- GaZr$_2$P (Cmcm): PET-OMat-S (machine-learned potential) ΔE$_f$ -1.03 eV atom⁻¹
- Au3In4 (Cmmm): TPSS DOS within ~0.2 eV of E$_F$ 0.363 states/eV per atom
- PbSiC (P-3m1): HSE12s mean atomic volume 21.3 Å3/atom
- Fe2Ni3Pd (P4/mmm): rev-vdW-DF2 magnetic moment per atom 1.21 μB per atom
- ordered In$_{0.25}$Al$_{0.75}$Se (P6$_3$mc), external pressure of 4.5 GPa: DD-r2SCANH computed lowest direct band-gap energy E$_{dir}$ 3.028 eV
- MgGeN$_2$ (R-3m): PET-MAD-S 1.6 (machine-learned potential) (remark: doubtful: the cell is unstable against strain in DFT) elastic constant C$_{44}$ 2.47 GPa, VRH Poisson's ratio 0.364
- AlBN2 (P3m1): r2SCAN lowest zone-center optical phonon frequency (negative if imaginary) 318.2 cm^-1, direction-averaged lattice contribution to the thermal conductivity at 300 K 23.68 W m-1 K-1, lattice thermal conductivity κ$_⊥$ (normal to c) at 300 K 17.46 W m-1 K-1, lattice contribution to the c-axis thermal conductivity at 300 K 36.11 W m-1 K-1, average lattice thermal conductivity of the isotopically pure crystal at 300 K 23.83 W m-1 K-1
- NiPdGe (P4/nmm), (110) plane strained biaxially by +0.75%: HSE06 lowest zone-center optical phonon frequency (negative if imaginary) 102.3 cm^-1
- Al$_2$RuCo$_3$ (P4mm): r2SCAN mean atomic volume 12.1 Å3/atom
- ordered Ga$_{0.25}$Al$_{0.75}$As (P2/m): r2SCAN mean atomic volume 18.4 Å3/atom
- InAl$_3$ZnCdO$_8$ (Cm): SevenNet-l3i5 (machine-learned potential) arithmetic mean of the Voigt and Reuss shear moduli 36.39 GPa, Hill-averaged Young's modulus 101.4 GPa, highest phonon frequency at q = 0 for the cell used in the calculation 750.1 cm^-1, enthalpy of mixing ΔH$_{mix}$ from the R3m end members CdZnIn$_4$O$_8$ and CdZnAl$_4$O$_8$ 54.45 meV per atom, VRH Poisson's ratio 0.394, longitudinal wave speed c$_L$ in a polycrystal 6.278 km s⁻¹
- ZrTa2NbB4 (Pmm2): r2SCAN DOS within ~0.2 eV of E$_F$ 0.226 states/eV per atom
- Sn$_2$Al$_3$CuZr$_3$ (P-62m): r2SCAN ΔE$_f$ -0.47 eV atom⁻¹
- MgTi2O4 (Fd-3m), -1% uniaxial strain along [001]: r2SCAN (remark: without LO-TO splitting) highest optical phonon frequency at Γ 650 cm^-1
- Mo$_5$Nb (P2/m): r2SCAN+SOC DOS within ~0.4 eV of E$_F$ 0.515 states/eV per atom
- BaCu2HfTe4 (I222): PBEsol hole conductivity effective mass (directional harmonic mean) 0.408 m₀
- SeAs$_2$O$_6$F$_2$ (P-3): rVV10 computed energy band gap 2.39 eV
- CaSnS2 (P4/mmm), on the lattice of CaSnSe2: HISS computed energy band gap 0.58 eV
- Al$_2$GaBN$_4$ (I-4), external pressure of 8 GPa: r2SCAN volume change -3.091 %
- Zn2Cd2SSe2Te (Cm): SevenNet-0 (machine-learned potential) polycrystalline shear wave velocity 1.686 km s⁻¹, Debye temperature Θ$_D$ from the average sound velocity 188.4 K
- 1T-TiSe$_2$ (P-3m1), uniaxially strained by +3.6% along [11-20]: HSE06+D3(BJ) computed energy band gap 0.00 eV [experiment: unstrained TiSe2 (1T, normal state (1x1x1), P-3m1): band gap 0.08 eV (300 K, ARPES)]
- BeCd$_3$SeTe$_3$ (Pmm2): HSE06 (remark: without LO-TO splitting) highest optical phonon frequency at Γ 445 cm^-1
- GaAlZn$_2$La$_2$ (Cm): PBEsol bulk modulus B$_0$ 61 GPa
- In$_2$AlSe$_2$O$_2$ (C2/m): HSE06 ΔE$_f$ -1.11 eV atom⁻¹
- In$_2$ScY$_2$ (Immm): AM05 computed energy band gap 0.00 eV
- AgAuYCa (F-43m): r2SCAN λ$_e$-ph 0.404, mean free path of electrons at 300 K 6.851 nm
- Sn$_2$AuNi (P-3m1): PBEsol+DMFT largest screened d-shell local moment in the paramagnetic phase 0.072 Bohr magnetons, largest instantaneous d-shell magnetic moment 0.957 Bohr magnetons, quasiparticle mass enhancement 1.145
- AlTaTi$_2$ (Fm-3m): HSE06 DOS within ~0.2 eV of E$_F$ 0.800 states/eV per atom, mean Fermi velocity ⟨v$_F$⟩ 4.137 10⁵ m/s
- AsVO$_4$ (I4$_1$/amd): rSCAN computed energy band gap 1.66 eV
- AgBa$_2$As (R3m): TPSS (remark: doubtful: it includes the strain energy of another functional's geometry) ΔE$_f$ -0.68 eV atom⁻¹
- Au2In (Cmcm): HSE12 DOS within ~0.2 eV of E$_F$ 0.238 states/eV per atom
- CuCaSi$_3$ (I4mm): r2SCAN density 3.704 g/cm³, mean nearest-neighbour distance 2.519 Å, unit cell dimension a 4.172 Å, lattice parameter c 9.678 Å, average Cu-site bond length (5 nearest neighbors) 2.379 Å